Formula; Space group; Case; Method; Average volume per atom [Å³/atom]; experiment
BaCuO2; Cmcm; -; DFT (PBEsol); 16; -
Ta3Nb3As3Sb2P; C2; at 6 GPa; PET-MAD-S 1.6 (machine-learned potential); 18; -
AgInSe2; P3m1; -; DFT (PBEsol); 28; AgInSe2 (I-42d): volume 27.27 Å³/atom (diffraction)
NaAcSeTe; R3m; -; BEEF-vdW; 34; -